MgAgSb (P63mc) was studied in PET-OMAD-S (machine-learned potential), where its bulk elastic modulus equals 65 GPa. hexagonal GaTe (uniaxial strain ε = -1.2% along [1-100]) was studied in r2SCAN+D3(BJ), where its volume equals 30.3 Å3/atom. Experiment gives unstrained GaTe (C2/m) a volume of 29.94 Å³/atom (diffraction). orthorhombic Ca-La-Cu compound CaLaCu (Cmcm) was studied in DFT (r2SCAN), where its D_calc equals 4.333 g/cm3, its average nearest-neighbor distance equals 3.023 angstrom, its lattice parameter a equals 3.900 angstrom, its unit-cell parameter b equals 21.39 angstrom, its c equals 4.457 angstrom and its mean bond length between the Cu site and its 9 nearest neighbours equals 3.007 angstrom. Within r2SCAN+rVV10, cubic Mn-Cu-In compound MnCu4In (F-43m) (uniaxial strain ε = +1% along [110]) is found to have a density of states within about 0.2 eV of the Fermi energy of 0.319 states/eV per atom, a spin polarization near the Fermi level of 27.57 %, a maximum site-projected spin moment of 4.282 μB, a strain energy Es of 0.565 meV atom⁻¹ and a σ_uniaxial (tensile > 0) of 1.384 GPa. As measured, unstrained MnCu4In (P63mc) has an ordered moment of 4.5 μB (for Mn, at 22 K, by neutron diffraction). Within DFT (r2SCAN), rhombohedral cadmium mercury zinc selenide CdHg2Zn2Se5 (R3m) is found to have a lowest Γ-point phonon frequency excluding acoustic modes (imaginary reported as negative) of 16.18 1/cm. ZrTiCu4In2 (P4/mmm) was studied in AM05, where its volume equals 15.3 Å3/atom. BaGa2O4 (P21) was studied in r2SCAN+D4, where its electron effective mass equals 0.38 m_e. B1 SrTe was studied in PET-MAD-S 1.6 (machine-learned potential), where its E_form equals -2.08 eV atom⁻¹. Within hybrid DFT (HSE06), rhombohedral nickel tin fluoride NiSnF6 (R-3) (uniaxial ε_[0001] = -3%, ε⊥ = 0) is found to have a calculated E_gap of 5.37 eV. Within DFT (r2SCAN), Y3PdIn2Al3 (P-62m) is found to have a ρ(300 K) of 30.2 μΩ-cm. Within M11, YIn2BiSeS3 (Pm) (remark: doubtful: the cells may differ in a second way, such as a distortion that only some of them made, so their differences needn't come from the stated change) is found to have a calculated lowest direct band-gap energy E_dir of 5.806 eV. Within hybrid DFT (HSE06), cubic hafnium tantalum oxide Hf3TaO (Pm-3m) (uniaxial strain ε = +3% along [110]) is found to have a calculated E_gap of 0.00 eV. Within DFT (LDA), tetragonal copper chromium sulfide Cu2CrS4 (P-42m) is found to have an E_form of -0.48 eV atom⁻¹. Within sX-LDA, trigonal GaSiIO6 (P312) is found to have a calculated lowest direct band-gap energy E_dir of 2.268 eV. tetragonal AgInSiSe4 (I-4) was studied in hybrid DFT (HSE06), where its electron effective mass equals 0.20 m_e. Within DFT (r2SCAN), YSi2TaO8 (I-4) is found to have a lowest Γ-point phonon frequency excluding acoustic modes (imaginary reported as negative) of 170.9 1/cm, a lattice thermal conductivity at 300 K, averaged over x, y and z of 10.28 W m-1 K-1, a κL (⊥ c, 300 K) of 11.98 W m-1 K-1, a lattice thermal conductivity κL along c at 300 K of 6.895 W m-1 K-1 and a κl,avg (300 K, no isotope scattering) of 10.29 W m-1 K-1. rhombohedral CaZnAsCl (R-3m) was studied in DFT (LDA), where its directional harmonic mean hole mass ⟨1/mh*⟩⁻¹ equals 0.306 m_e, its Voigt–Reuss–Hill shear modulus equals 25.26 GPa, its Hill-averaged Young's modulus equals 64.28 GPa, its C11 equals 109.7 GPa and its C12 equals 39.28 GPa. Within PET-OMAD-S (machine-learned potential), monoclinic indium gallium aluminum arsenide InGaAlAs3 (Cm) is found to have a bulk elastic modulus of 60 GPa. Within MACE-MPA-0 (machine-learned potential), ZnPb4Se2Te3 (I-4m2) (on the lattice of ZnHg4Se2Te3) is found to have a lowest Γ-point phonon frequency excluding acoustic modes (imaginary reported as negative) of -53.05 1/cm. Within optPBE-vdW, SnGe2Pb2 (Cm) is found to have a volume of 34.0 Å3/atom. stannite Cu2ZnSiTe4 (I-42m) ((100) in-plane biaxial strain of +2.4%, no out-of-plane cell relaxation) was studied in DFT (r2SCAN), where its calculated E_gap equals 0.39 eV. In experiments on unstrained Cu2ZnSiTe4 (tetragonal, I-42m), the band gap is 1.47 eV. tetragonal cadmium zinc selenide CdZnSe2 (P-4m2) ((001)-plane biaxial strain: +2%) was studied in DFT (PBEsol) (remark: without LO-TO splitting), where its highest Γ-point phonon frequency equals 198 1/cm. Within DFT (r2SCAN), Fe2Pd (Cmmm) (remark: doubtful: it relaxed to a cell whose proportions differ from the given one's by over 8%) is found to have a net spin moment of 2.10 μ_B/atom. Within r2SCAN+D3(BJ), monoclinic Ga2Te4S (C2/m) is found to have a mean nearest-neighbour distance of Te of 2.606 angstrom and a mean nearest-neighbour distance of S of 2.762 angstrom.